DFT results

Experiment gives Au (Fm-3m) a bulk modulus of 173.2 GPa (fcc, 293 K). When Au is calculated with EAM (force field), the bulk modulus B0 is 167 GPa.

Measurements on Ca (fcc, Fm-3m) at ambient pressure find a bulk modulus of 18.4 GPa. We ran PBE on Ca (space group No. 225) (at 8 GPa) and found that its bulk modulus B0 is 40 GPa.

We ran PBEsol on LiAg2Ga (space group No. 225) (on the lattice of LiAg2Al) and found that its bulk modulus B0 is 86 GPa.

We ran PET-MAD-S 1.6 (machine-learned potential) on Ge2Sn9C (space group No. 156) and found that its bulk modulus B0 is 48 GPa.

When CaMn2Ga2 (space group No. 139) is calculated with MACE-MPA-0 (machine-learned potential), the bulk modulus B0 is 62 GPa.

We ran GFN1-xTB (tight binding) on ordered WS1.5Se0.5 (space group No. 156) and found that its bulk modulus B0 is 62 GPa.

When Li3Ag (space group Fm-3m) is calculated with PBEsol, the bulk modulus B0 is 28 GPa.

We ran PET-MAD-S 1.6 (machine-learned potential) on YGaN2 (space group No. 166) and found that its bulk modulus B0 is 184 GPa.

Measurements on unstrained NiAl (Pm-3m) find a bulk modulus of 158 GPa. When NiAl (space group Pm-3m) (on the lattice of PdAl) is calculated with PBEsol, the bulk modulus B0 is 68 GPa.

When Ag3CuPd2Sn2 (space group No. 6) is calculated with PET-OMat-S (machine-learned potential), the bulk modulus B0 is 101 GPa.

We ran SevenNet-0+D3(BJ) (machine-learned potential) on ordered Zn2Sn0.5Si0.5O4 (space group No. 216) and found that its bulk modulus B0 is 167 GPa.

We ran PBE on InGaAlP3 (space group No. 156) (on the lattice of InGaAlAs3) and found that its bulk modulus B0 is 39 GPa.

When YAl3 (space group Pm-3m) (on the lattice of YPt3) is calculated with PBEsol, the bulk modulus B0 is 128 GPa.

When NbMo (space group Imma) is calculated with PBE, the bulk modulus B0 is 215 GPa.

Experiment gives Fe (Im-3m) a bulk modulus of 170 GPa (α). We ran LDA on Fe (space group No. 229) and found that its bulk modulus B0 is 248 GPa.

Experimentally, Fe3Al (Fm-3m) has a bulk modulus of 147 GPa (sound velocities). When D03 Fe3Al is calculated with LDA, the bulk modulus B0 is 204 GPa.